DFT results

alpha-magnesium hydride was studied in r²SCAN, where its formation enthalpy equals -0.27 eV atom⁻¹. In experiments on it, the formation enthalpy is -74.5 kJ/mol (rutile type, 298 K).

Within r2SCAN+rVV10, TlSbO2 in C2/m is found to have a total magnetic moment per atom of 0.00 μ_B/atom.

Pb2LaF7 in P1 was studied in r²SCAN, where its formation enthalpy equals -3.32 eV atom⁻¹.

Within r2SCAN+rVV10, CdSb2O6 in P-31m is found to have a mean atomic volume of 12.7 Å³/atom.

Within r²SCAN, RbBaF3 in P4/nmm is found to have a density of 4.73 g cm⁻³ and an atomisation energy per atom of 4.68 eV atom⁻¹.

Within our DFT code (PBEsol), Si: silicon with 1 B and 2 Zn added, and 1 Si removed, in charge state +1, structure 10a521 is found to have a net change in energy since the start of -2.57 eV.

Os2IrB2 in I4/mmm was studied in LDA, where its mean atomic volume equals 10.8 Å³/atom.

A neutral Se vacancy in K2CuVSe4 in Fddd (selenium chemical potential at its upper limit) was studied in r2SCAN+rVV10, where its ΔE_f equals 2.89 eV.

A (114) slab of Pt5Si2 in I4/mcm was studied in r²SCAN, where its electron work function equals 5.20 eV.

Within a learned potential, which relaxed it where DFT didn't, ScGeTaO6 in P312 is found to have a volume of the structure optimised with an ML potential alone of 10.97 Å³/atom, a formation energy of the structure optimised solely with a machine-learnt potential of -2.924 eV atom⁻¹ and an energy above the convex hull after relaxation with a machine-learned potential alone of 103 meV/atom.

Within GGA-PBE, LaThTc3Os in P-3m1 is found to have a mean atomic volume of 19.5 Å³/atom.

Within r²SCAN, RaBaO2 in R-3m is found to have a surface energy weighted by Wulff facet area fractions of 0.35 J m-2, a fraction of the Wulff shape covered by the predominant {hkl} family of 100 %, a degree of flatness of the equilibrium particle shape of 1, an equilibrium crystal shape (ECS) elongation of 1, a degree of sphericity of the equilibrium crystal habit of 0.81 and a ΔE_f (5 nm particle) of -2.565 eV atom⁻¹.

Within r2SCAN+rVV10, a (110) slab of Ca2LaSiN in P4/mmm is found to have an ionization potential (IP) of 2.00 eV.

Th3WN6 in P1 was studied in HSE06, where its computed electronic band gap equals 2.21 eV.

Within a learned potential, on slabs that it relaxed and DFT didn't, Sr2MnIrSi2 in P-4m2 is found to have a ⟨γ⟩_Wulff (MLIP-relaxed slabs, not DFT-relaxed) of 0.73 J m-2, a Wulff area fraction of the main facet family from slabs relaxed with a machine-learning potential but not with DFT of 51 %, a flatness of the Wulff construction from slabs optimized with a machine-learned interatomic potential and not with DFT of 2.8, an elongation of the equilibrium crystal shape from slabs relaxed with a machine-learned potential rather than DFT of 1 and an ECS sphericity from MLFF-relaxed slabs without DFT relaxation of 0.80.

Within r2SCAN+rVV10, a (110) slab of IrCuAs4 in P2/m is found to have an electron work function of 5.01 eV.

3.2 µm of 4H-Al3GaN4, doped to 2e15 cm⁻³ was studied in PBE bands corrected to HSE06 with PBE electron-phonon scattering, in an energy-diffusion equation, where its field at which an electron creates 10⁴ electron–hole pairs per centimetre travelled equals 6.31 MV/cm.

A neutral O vacancy in GdCuO2 in R-3m was studied in r²SCAN, where its vacancy-induced change in total magnetic moment equals 0.00 Bohr magnetons.

Within r²SCAN, Th2GaAs in P4/mmm is found to have a density of 9.08 g cm⁻³, an energy relative to competing phases of 62 meV/atom, an atomisation energy per atom of 5.44 eV atom⁻¹ and a N(E_F) of 0.42 per eV per atom.

Within r²SCAN, a (20-1) slab of AcPt2Si2 in C2/m is found to have a surface energy σ of 1.08 J m-2.

ZrAsP in P4/nmm was studied in LDA, where its density equals 6.43 g cm⁻³ and its N(E_F) equals 0.40 per eV per atom.

AlB in P-3m1 was studied in r²SCAN, where its mean atomic volume equals 10.6 Å³/atom.

Ga4Te in P-3m1 was studied in r²SCAN, where its mean atomic volume equals 25.0 Å³/atom.

Within GGA-PBE, La3Si in I4/mmm is found to have a density of 6.42 g cm⁻³, an energy relative to competing phases of 160 meV/atom, an atomisation energy per atom of 4.56 eV atom⁻¹ and a N(E_F) of 1.23 per eV per atom.

half-Heusler ZrIrSb was studied in r2SCAN+rVV10, where its computed electronic band gap equals 1.69 eV. As measured, it has an optical gap of 1.9 eV (diffuse reflectance).

Within VASP (PBE, initial state), the oxygen-bridged dimer NC–Si(NH)–O–Si–Br on a surface strained by +1% is found to have a core-level shift (CLS) of N 1s of -0.53 eV, a ΔBE(Si 2p, left atom) of 0.60 eV and a Si 2p core-level shift of the right atom of 0.94 eV.

rhodium vanadate (RhVO4) in Pnma was studied in r²SCAN, where its mean atomic volume equals 12.0 Å³/atom.

Within PBEsol barriers and modes in the five-frequency model, Sb in a dilute Ag–Sb alloy at 192 °C and +1 GPa (remark: positive pressure is hydrostatic tension) is found to have a solute diffusion coefficient as log₁₀ D (D in cm²/s) of -18.01.

Within RPBE, a (010) slab of TbNiGa2 in Cmcm is found to have a RPBE molecular adsorption energy of N2 of -0.27 eV.

the H3C–Si–O–Si(O)–NH2 surface dimer under −1% strain was studied in GGA-PBE, where its ΔE(strain + steric) equals 0.74 eV per dimer and its ionization potential (IP) equals 3.78 eV.

Within r2SCAN+rVV10, antifluorite beryllium carbide is found to have a computed direct band gap of 4.64 eV.

Within VASP (PBEsol with hybrid band edges), ZnTe grown in a hydrogen ambient (10^−1 bar, 1000 °C, anion share 0.5) with As at a doping level of 10^18.06 cm⁻³ and given a post-growth anneal at 500 °C is found to have a base-10 logarithm of the hole concentration per cm³ of 17.91, a decimal logarithm of the compensation charge density in cm⁻³ of 14.94 and a supersaturation of the dopant of -0.596 eV.